crystal & space group & case & measured & method & remark & formation energy [eV/atom] \\
\hline
TaWCo4 & F-43m & spins ferromagnetic & - & DFT-LDA & doubtful: it includes the strain energy of another functional's geometry & -0.15 \\
cubic Cd3PbSe4 & #221 & - & - & PET-OMat-S (machine-learned potential) & - & -0.47 \\
rhombohedral Ti2Zr2MoC5 & #160 & - & - & r²SCAN & doubtful: it includes the strain energy of another functional's geometry & -0.81 \\
rhombohedral Fe7O8 & #166 & - & - & r²SCAN & doubtful: it includes the strain energy of another functional's geometry & -1.39 \\
rhombohedral InGaAl2O6 & #146 & - & - & MACE-MPA-0+D3(BJ) (machine-learned potential) & - & -2.57 \\
MoZrN2 & P63/mmc & - & - & GGA-PBEsol & - & -1.10 \\
monoclinic BaCr3O6 & #12 & - & - & PBE+U & - & -2.43 \\
orthorhombic perovskite MgTiO3 & Pnma & - & MgTiO3 (R-3): formation enthalpy -1571.1 kJ/mol (298 K) & r²SCAN & - & -3.21 \\
tetragonal InGa2P2As & #119 & - & - & GGA-PBEsol & - & -0.29 \\
rhombohedral Sc2CaTiO6 & #146 & - & - & SevenNet-l3i5 (machine-learned potential) & - & -3.29 \\
rhombohedral PbZnS2 & #160 & - & - & PET-OMat-S (machine-learned potential) & - & -0.53 \\
hexagonal MgZn2O3 & #186 & - & - & MACE-MPA-0 (machine-learned potential) & - & -1.97 \\
cubic ZrIr4In & #216 & - & - & DFT-LDA & - & -0.32 \\
HfTaSe2Te2 & - & sheet & - & PET-OMat-S (machine-learned potential) & - & -0.80 \\
cubic Pb2HfTaO6 & #225 & - & - & DFT-LDA & doubtful: it includes the strain energy of another functional's geometry & -2.69 \\
orthorhombic RuGa2 & #70 & - & formation enthalpy -123 kJ/mol, or -0.4249 eV/atom (powder, high-temperature direct synthesis calorimetry) & r²SCAN & - & -0.44 \\
monoclinic Li2GaAlO4 & #12 & - & - & SevenNet-l3i5 (machine-learned potential) & - & -2.34 \\
In3P2As & Pmm2 & - & - & PBEsol+D3(BJ) & doubtful: it includes the strain energy of another functional's geometry & -0.14 \\
tetragonal InCrCN & #123 & - & - & SevenNet-0 (machine-learned potential) & - & 0.61 \\
trigonal AlB2Sb2P & #156 & - & - & PW91 & doubtful: it includes the strain energy of another functional's geometry & 0.25 \\
AgIn & Pm-3m & - & - & optB88-vdW & - & 0.06 \\
CoFe & P2/c & - & - & PET-OMat-S (machine-learned potential) & - & 0.00 \\
hexagonal AlBNP & #187 & - & - & PBE+D3 & - & -0.48 \\
tetragonal HfZrGe2O8 & #119 & - & - & GGA-PBEsol & - & -2.64 \\